Computed values

| Formula | Symmetry | System | Theory | Remark | Result | observed |
|---|---|---|---|---|---|---|
| Pb5Se4Te | I4/mmm | - | LDA | doubtful: it includes the strain energy of another functional's geometry | formation energy -0.47 eV per atom | - |
| TaS2 | R-3m | +6.75% shear strain between [11-20] and [1-100] | rVV10 | without LO-TO splitting | highest zone-center phonon frequency 359 cm⁻¹ | unstrained TaS2 (2H, P63/mmc): highest zone-centre phonon = 400 cm⁻¹ (Raman spectroscopy) |